Crystal; Space group; Case; Functional; Remark; Result; observed
Co₁₀IrNi₃; P3m1, no. 156; -; DFT-r2SCAN; -; "density of states within about 0.4 eV of the Fermi level 0.817 states/eV per atom; spin polarisation near the Fermi level -63.78 %; largest spin moment on one atom 2.071 μB"; -
CoGe₂Ti (100); P4/nmm, no. 129; 7.4 Å film; DFT (LDA); -; calculated band gap 0.00 eV; -
NbNiSi; Pnma; -; SG4; -; density of states within about 0.4 eV of the Fermi level 0.619 states/eV per atom; -
Hf₂NbS₁₀Zr₂; P3̄m1, no. 164; S_Zr⁰, 45-atom cell; DFT-r2SCAN; -; density of states within about 0.4 eV of the Fermi level 0.199 states/eV per atom; -
AsCdNa (010); Pnma, no. 62; 8.9 Å film; HISS; -; calculated band gap 0.91 eV; -
TiPdAl; P63/mmc; -; EAM (force field); -; lowest optical phonon at the zone centre (negative if imaginary) -31.52 cm⁻¹; -
1T-niobium(IV) sulfide; P3̄m1, no. 164; -; r²SCAN+D3(BJ); -; "lattice constant a 3.370 Å; lattice constant c 5.880 Å"; NbS2 (P-3m1): a = 3.42, c = 5.938 Å (film, 293 K, synchrotron powder XRD)
CdHg₂S₄Sn; I4̄, no. 82; -; PET-OMAD-S (machine-learned potential); -; volume 27.0 Å³ per atom; -
B₂La₅N₄O₂; P1̄, no. 2; S_O, 1 in 4; DFT-PBEsol; -; substitution energy 2.14 eV; -
Au₄FrKP₂; I4̄m2, no. 119; V_Fr⁰, 32-atom cell, from the pure elements; DFT-PBEsol; -; formation energy 2.28 eV; -
As₂CaCo₄; -; slab cut parallel to the (100) plane, about 14 Å thick (on the ordered crystal's own axes), with P for the outermost As; DFT-PBEsol; doubtful; net magnetic moment 0.22 μB per atom; -
Li₃NaS₄; C222, no. 21; -; DFT-HSE06; doubtful: it includes the strain energy of another functional's geometry; energy of mixing from LiS and NaS in the I4/mmm structure 22.35 meV/atom; -
Zr2NiCu3Si4; P-4m2; Pd substituting for Cu (site 1 of 3), 1 in 12; SOGGA; doubtful: it includes the strain energy of another functional's geometry; substitution energy -0.54 eV; -
CoFeHf₂Ni₅; P1̄, no. 2; -; DFT-PBEsol; -; "density of states within about 0.4 eV of the Fermi level 0.993 states/eV per atom; spin polarisation near the Fermi level -21.20 %; largest spin moment on one atom 1.862 μB; energy of mixing from Hf2FeCo6 and Hf2FeNi6 in the C2/m structure -15.47 meV/atom"; -
zirconium pentatelluride; Cmcm, no. 63; Pd_Zr, 1 in 6; vdW-DF3-opt2; -; calculated gap between filled and empty levels 0.074 eV; -
Hf₃N₄Ti₂Zr; Cm, no. 8; -; DFT-r2SCAN; -; "density 9.868 g/cm³; mean distance to the nearest neighbour 2.111 Å; lattice constant a 10.07 Å; lattice constant b 4.621 Å; lattice constant c 6.165 Å; β of the conventional cell 114.1 °"; -
Ru3Rh; P63/mmc; Mn substituting for Ru, 1 in 18; DFT-r2SCAN; -; substitution energy -0.37 eV; -
C₄NbTaTi₂; I4/mmm, no. 139; P_C (next to 2 Nb, 2 Ta and 2 Ti), 1 in 16; r²SCAN+rVV10+SOC; -; substitution energy 1.93 eV; -
C₂SeTeZr₄ (112̄0); P6̄m2, no. 187; 6.9 Å film; HSEsol; -; work function 3.71 eV; -
GeSi; Cm, no. 8; Mn_Si (next to 3 Ge and 1 Si), 1 in 18; DFT-r2SCAN; -; substitution energy 1.60 eV; -
Al₂NY₆ (111); Fm3̄m, no. 225; 11.0 Å film; DFT-PBEsol; -; density of states within about 0.2 eV of the Fermi level 1.055 states/eV per atom; -
Co₂GaHf₂InIr₂; P4̄m2, no. 115; -; DFT-PBEsol; -; "lattice constant a 4.403 Å; lattice constant c 6.271 Å"; -
4H-niobium(IV) selenide; P6̄m2, no. 187; Sn_Nb (site 1 of 3), 1 in 16; optPBE-vdW; doubtful: the cells may differ in a second way, such as a distortion that only some of them made, so their differences needn't come from the stated change; substitution energy 3.37 eV; -
CaPtAl2; R3m; (11-20) surface, 6.5 Å film; DFT-HSE06; -; work function 3.59 eV; -